Relaxed structures from a DFT study of InGaZnO4 (R3m) with Sr on 6.25% of the Zn sites (7.7×10²⁰ cm⁻³); crystal with Ga and Zn in separate layers, periodic array of neutral dopants, at the undoped r2SCAN lattice

They can include metastable forms, forms that only their symmetry keeps from distorting, and reference structures, such as a clean host or a free molecule. Many lattices were held, and may come from another functional.

A doped cell (16 Ga, 16 In, 64 O, 1 Sr and 15 Zn atoms), relaxed in r2SCAN on the undoped crystal's lattice:
112
Lattice="-6.6213 3.8228 8.5883 6.6213 3.8228 8.5883 0 7.6456 -8.5883" pbc="T T T"
O 0 7.648 -6.086
O 0 3.754 -4.172
O -1.712 6.726 -4.171
O 1.712 6.726 -4.171
O -3.326 9.557 -4.094
O 0 9.577 -4.107
O 3.326 9.557 -4.094
In 0 7.663 -3.173
O 0 5.734 -2.313
O -1.64 8.58 -1.992
O 1.64 8.58 -1.992
Sr 0 5.727 -0.058
Zn 0 0.008 -0.008
Zn -4.96 8.597 -0.009
Zn 4.96 8.597 -0.009
Zn -1.682 8.669 -0.029
Zn 1.682 8.669 -0.029
O 0 1.934 0.545
O -3.296 7.633 0.547
O 3.296 7.633 0.547
O -4.966 10.512 0.541
O 4.966 10.512 0.541
O 0 7.934 0.65
O -1.661 10.542 0.56
O 1.661 10.542 0.56
O -1.914 4.629 0.653
O 1.914 4.629 0.653
Ga 0 1.913 2.52
O 0 5.731 2.463
Ga -3.311 7.644 2.521
Ga 3.311 7.644 2.521
O -4.965 8.601 2.509
O 4.965 8.601 2.509
Ga -4.949 10.523 2.494
Ga -1.655 10.519 2.535
Ga 1.655 10.519 2.535
Ga 4.949 10.523 2.494
O -3.295 11.476 2.492
O 0 11.467 2.515
O 3.295 11.476 2.492
O -1.657 2.827 2.572
O 1.657 2.827 2.572
Ga -1.702 4.751 2.563
Ga 1.702 4.751 2.563
O -3.346 5.752 2.579
O 3.346 5.752 2.579
Ga 0 7.696 2.562
O -1.689 8.619 2.567
O 1.689 8.619 2.567
O -4.975 4.764 4.494
O -1.649 4.78 4.493
O 1.649 4.78 4.493
O 4.975 4.764 4.494
O -3.293 7.635 4.482
O 0 7.637 4.492
O 3.293 7.635 4.482
O -1.649 10.524 4.494
O 1.649 10.524 4.494
O 0 13.379 4.486
In -4.952 8.593 5.409
In 4.952 8.593 5.409
In -1.659 2.861 5.552
In 1.659 2.861 5.552
In -3.318 5.732 5.551
In 0 5.732 5.575
In 3.318 5.732 5.551
In -1.659 8.606 5.552
In 1.659 8.606 5.552
In -3.306 11.472 5.557
In 0 11.472 5.557
In 3.306 11.472 5.557
O -3.309 3.823 6.611
O 0 3.815 6.614
O 3.309 3.823 6.611
O -4.976 6.715 6.594
O -1.661 6.691 6.613
O 1.661 6.691 6.613
O 4.976 6.715 6.594
O -3.339 9.554 6.594
O 0 9.554 6.61
O 3.339 9.554 6.594
O -1.653 12.424 6.621
O 1.653 12.424 6.621
Zn -3.304 3.824 8.575
Zn 0 3.825 8.584
Zn 3.304 3.824 8.575
Zn -4.917 6.63 8.556
Zn 4.917 6.63 8.556
Zn -1.651 6.686 8.585
Zn 1.651 6.686 8.585
Zn -3.235 9.544 8.556
Zn 0 9.549 8.575
Zn 3.235 9.544 8.556
O -3.287 5.711 9.148
O 0 5.732 9.147
O 3.287 5.711 9.148
O -1.625 8.59 9.149
O 1.625 8.59 9.149
O 0 11.467 9.131
Ga -3.303 5.729 11.123
Ga 0 5.732 11.119
Ga 3.303 5.729 11.123
O -1.654 6.688 11.103
O 1.654 6.688 11.103
Ga -1.647 8.596 11.123
Ga 1.647 8.596 11.123
O 0 9.539 11.08
Ga 0 11.448 11.082
In -1.651 6.688 14.147
In 1.651 6.688 14.147
In 0 9.55 14.145
O 0 7.644 15.211
